Calculated properties

When SbSBr (space group C2/m, #12) (under 2 GPa) is calculated with HSE06+D3, the volume is 25.2 Å^3/atom. In the lab, SbSBr (Pnma) at ambient pressure shows a volume of 26.18 Å³/atom (diffraction).

When gray Se is calculated with rVV10 (remark: doubtful: it relaxed to a cell whose proportions differ from the given one's by over 8%), the volume is 26.8 Å^3/atom. Experiment gives it a volume of 26.10 Å³/atom (diffraction).

When InKRb2Br4 (space group P2/m, #10) (ε_[001] = +1%, uniaxial) is calculated with PET-OMAD-S (machine-learned potential), the volume is 37.4 Å^3/atom.

When orthorhombic WP (ε_[100] = +1%, uniaxial) is calculated with DFT-r2SCAN, the λe-ph is 0.484 and the electronic MFP λe (T = 300 K) is 4.701 nm. When unstrained WP (Pnma) is measured, the electron–phonon coupling constant is 0.453 (single crystal, by McMillan's formula, McMillan formula).

When Al3CuFe2 (space group P4/mmm, #123) (under uniaxial strain of +1.5% in the [110] direction, other dimensions fixed) is calculated with DFT-PBEsol (remark: without LO-TO splitting), the maximum zone-center phonon frequency (no LO-TO splitting) is 375 1/cm.

We ran MACE-MPA-0 (machine-learned potential) on TlAuYLi (space group F-43m, #216) and found that its bulk elastic modulus is 70 GPa.

When Li5AuO4 (space group C2/m) is calculated with LDA (VWN), the calculated energy gap is 1.98 eV.

When AlB2-type Zn2Sc is calculated with RPA@r2SCAN, the E_form is -0.35 eV per atom.

We ran DFT-HSE06 on Hf2TiRu3Al6 (space group Imm2) (remark: doubtful: it includes the strain energy of another functional's geometry) and found that its mixing energy relative to TiRuAl2 and HfRuAl2 in the F-43m structure is -2.523 meV/atom.

When InS (space group Pnnm) (+1% biaxial strain in the (100) plane, other dimensions held) is calculated with r2SCAN+rVV10, the E_strain is 1.784 meV/atom and the mean biaxial stress (tension positive) is 1.172 GPa.

We ran DFT-PBEsol on SnInZnBa (space group R3m, #160) and found that its E_form is -0.33 eV per atom.

When K4IBrCl2F4 (space group Amm2, #38) (-3% biaxial strain parallel to (001)) is calculated with DFT-PBEsol, the volume is 23.4 Å^3/atom.

When Sc2Ge2Te7 (space group C2/m, #12) is calculated with optB86b-vdW (remark: doubtful: it includes the strain energy of another functional's geometry), the E_form is -0.33 eV per atom.

We ran DFT-r2SCAN on ZnCuSb (space group Cmcm, #63) (using the CuZnBi cell parameters) and found that its average DOS within approximately ±0.2 eV of the Fermi level is 0.271 states/eV per atom.

We ran DFT-r2SCAN on Ca4ZnO5 (space group I4) (+3.6% shear strain between [001] and [110]) and found that its lowest q = 0 optical phonon frequency ν_opt (minus sign if imaginary) is 100.9 1/cm.

We ran DFT-PBEsol on ordered Ba0.5Ca1.5SnBi (space group Fmmm, #69) (remark: doubtful: the cell and its end members may not have kept one structure) and found that its mixing energy relative to Ca2SnBi and Ba2SnBi in the P4/mmm structure is 43.28 meV/atom.